Calculated properties

* LaIrGe<sub>2</sub>Si (No. 107): MS0 (remark: doubtful: it includes the strain energy of another functional's geometry) formation energy -0.74 eV/atom
* La<sub>3</sub>GaC (No. 221): PET-OMat-S (machine-learned potential) bulk modulus 55 GPa
* RhAl (No. 67): HSE06 hybrid DFT density of states within about 0.2 eV of the Fermi level 0.381 states/eV per atom
* AuRhO<sub>2</sub> (No. 166): PET-OMAD-S (machine-learned potential) (remark: without LO-TO splitting) highest zone-center phonon frequency 637 cm-1
* LiO (P42/mnm), at 20 GPa: DFT (PBEsol) (remark: without LO-TO splitting) highest zone-center phonon frequency 911 cm-1; vs measured: LiO (P63/mmc) at ambient pressure: highest zone-centre phonon = 790 cm⁻¹ (powder, Raman)
* Ca<sub>6</sub>NiPd<sub>2</sub>In<sub>3</sub> (No. 65): SG4 density of states within about 0.4 eV of the Fermi level 0.562 states/eV per atom, energy of mixing from Ca2PdIn and Ca2NiIn in the P4/mmm structure 2.015 meV/atom
* ordered WS<sub>1.5</sub>Te<sub>0.5</sub> (No. 6): rVV10 volume 20.8 Å³/atom
* SrOs<sub>2</sub>O<sub>6</sub> (No. 162): DFT (PBEsol) formation energy -1.53 eV/atom
* TiWGeSi<sub>3</sub> (No. 99): PET-OMAD-S (machine-learned potential) elastic constant C44 150.5 GPa, Poisson's ratio (Hill average) 0.222, longitudinal speed of sound in a polycrystal 6.370 km/s, transverse speed of sound in a polycrystal 3.806 km/s, elastic Debye temperature 520.2 K
* orthorhombic CdP<sub>2</sub>, uniaxial [010] strain of -1.5%: r2SCAN meta-GGA volume 23.3 Å³/atom; vs measured: unstrained CdP2 (Pna21): volume = 23.07 Å³/atom (diffraction)
* Ge3SSe2 (C2/c): DFT (PBEsol) bulk modulus 68 GPa
* RhCuAl6 (Cmmm): r2SCAN meta-GGA density 4.633 g/cm³, mean distance to the nearest neighbour 2.632 Å, lattice constant a 5.509 Å, lattice constant b 15.24 Å, lattice constant c 2.803 Å, mean distance from the Rh site to its 12 nearest neighbours 2.653 Å
* ordered Rb<sub>0.5</sub>K<sub>0.5</sub>Cl (No. 166): HSE12s theoretical band gap 6.39 eV
* LiScAuAl (No. 216): MS2 volume 16.4 Å³/atom
* ZnAl<sub>4</sub>Sb<sub>4</sub>S (No. 160), under +3.38% shear between [0001] and [1-100]: DFT (PBEsol) theoretical smallest direct gap 0.286 eV
* K<sub>2</sub>BaMoWO<sub>8</sub> (No. 160): DFT (PBEsol) (remark: doubtful) hole mass (harmonic mean over directions) 4.057 m_e
* FrBr<sub>2</sub> (No. 12): r2SCAN meta-GGA mean electron effective mass 1.07 m_e
* BaCu<sub>2</sub>Ni (No. 160), constrained to the BaIr<sub>2</sub>Ni lattice: DFT (PBEsol) density of states within about 0.2 eV of the Fermi level 0.581 states/eV per atom, mean Fermi velocity 4.697 10⁵ m/s, Drude plasma energy (mean over directions) 4.466 eV, Drude plasma energy (in the basal plane) 5.151 eV, Drude plasma energy (along c) 2.601 eV, resistivity times mean free path, ρλ (mean over directions) 14.00 10⁻¹⁶ Ω m²
* IrPt<sub>2</sub> (No. 164): WC density of states within about 0.2 eV of the Fermi level 1.528 states/eV per atom, mean Fermi velocity 3.914 10⁵ m/s
* VIr (No. 123), constrained to the VNi lattice: DFT (PBEsol) lowest optical phonon at the zone centre (negative if imaginary) 248.5 cm⁻¹
* Mg<sub>2</sub>BeTe<sub>3</sub> (No. 9): DFT (PBEsol) volume 29.1 Å³/atom
* ordered Mg<sub>0.25</sub>Hg<sub>0.75</sub>S (No. 115): HSE06 hybrid DFT theoretical band gap 1.17 eV
* RhPd (P3m1): r²SCAN+SOC volume 14.3 Å³/atom
* ordered HgS<sub>0.2</sub>Se<sub>0.8</sub> (No. 119): Stillinger-Weber (force field) elastic constant C44 23.86 GPa, Poisson's ratio (Hill average) 0.339, longitudinal speed of sound in a polycrystal 3.148 km/s, transverse speed of sound in a polycrystal 1.555 km/s, elastic Debye temperature 172.2 K
* La<sub>3</sub>FeSn (No. 99): DFT (PBEsol) formation energy -0.41 eV/atom
* W4Mo (Fmmm), +2.4% uniaxial strain along [010]: mBEEF theoretical band gap 0.00 eV
* Cu<sub>2</sub>CaGeTe<sub>4</sub> (No. 121), (100) plane strained biaxially by -0.8%: r2SCAN meta-GGA lowest optical phonon at the zone centre (negative if imaginary) 25.25 cm⁻¹
* Hf<sub>3</sub>Ru<sub>2</sub>Pd (No. 123): DFT (PBEsol) density of states within about 0.2 eV of the Fermi level 0.583 states/eV per atom, shear modulus (Hill average) 68.39 GPa, Young's modulus (Hill average) 183.3 GPa, elastic constant C11 316.1 GPa, elastic constant C12 118.7 GPa, elastic constant C13 157.4 GPa
* AgCl6Cs2Ir (P-3m1): HSE06 hybrid DFT lowest optical phonon at the zone centre (negative if imaginary) 40.85 cm⁻¹
* ordered Ga<sub>0.75</sub>Al<sub>0.25</sub>P<sub>0.25</sub>As<sub>0.75</sub> (No. 160), +2.4% biaxial (11-20) strain at constant perpendicular cell length: HSE06 hybrid DFT (remark: without LO-TO splitting) highest zone-center phonon frequency 366 cm-1
* Zr2Nb2CN (P3m1): r2SCAN meta-GGA formation energy -0.89 eV/atom
* BaHfP2O8 (P-3m1), -0.75% biaxial strain in the (0001) plane: DFT (PBEsol) static dielectric constant 14.7